Computed values

GGA-PBEsol run on monoclinic CuCrO2 (space group No. 12), at 10 GPa finished: lattice constant a = 4.716 Å, lattice constant b = 2.884 Å, lattice constant c = 5.954 Å, density = 6.233 g/cm³, mean distance to the nearest neighbour = 1.850 Å, shortest distance from Cu to its first shell of neighbours = 1.820 Å
rVV10 run on GeBi2Sb2Te7 (space group P-3m1) finished: lattice constant a = 4.417 Å, lattice constant c = 24.12 Å, density = 6.630 g/cm³, mean distance to the nearest neighbour = 3.100 Å
GGA-PBEsol run on cubic HfAuAl (space group No. 216) finished: lattice constant a = 6.212 Å, density = 11.15 g/cm³, mean distance to the nearest neighbour = 2.690 Å
GGA-PBEsol run on GeTeSe4 (space group Cmmm), at 1.5 GPa finished: lattice constant a = 8.820 Å, lattice constant b = 9.046 Å, lattice constant c = 3.858 Å, density = 5.569 g/cm³, mean distance to the nearest neighbour = 2.587 Å, shortest distance from Ge to its first shell of neighbours = 2.538 Å
GGA-PBE run on rhombohedral RuIrSi4 (space group No. 166), -0.5% biaxial strain in the (0001) plane finished: lattice constant a = 4.010 Å, lattice constant c = 19.94 Å, density = 7.276 g/cm³, mean distance to the nearest neighbour = 2.458 Å, shortest distance from Si to its first shell of neighbours = 2.452 Å, longest distance from Si to its first shell of neighbours = 2.491 Å
r2SCAN meta-GGA run on TaNbAsP (space group Imm2), -1.5% biaxial strain in the (001) plane finished: lattice constant a = 3.326 Å, lattice constant b = 3.352 Å, lattice constant c = 11.78 Å, density = 9.608 g/cm³, mean distance to the nearest neighbour = 2.541 Å, shortest distance from Nb to its first shell of neighbours = 2.541 Å
GGA-PBEsol run on Ca3PCl3 perovskite finished: lattice constant a = 5.626 Å, density = 2.402 g/cm³, mean distance to the nearest neighbour = 2.813 Å, shortest distance from Cl to its first shell of neighbours = 2.813 Å, longest distance from Cl to its first shell of neighbours = 2.813 Å; vs measured: a = 5.683 Å (diffraction)
GGA-PBEsol run on monoclinic B2Nb2SO7 (space group No. 8), -2% biaxial strain in the (010) plane finished: lattice constant a = 8.451 Å, lattice constant b = 6.308 Å, lattice constant c = 5.490 Å, density = 5.026 g/cm³, mean distance to the nearest neighbour = 1.587 Å, shortest distance from S to its first shell of neighbours = 1.859 Å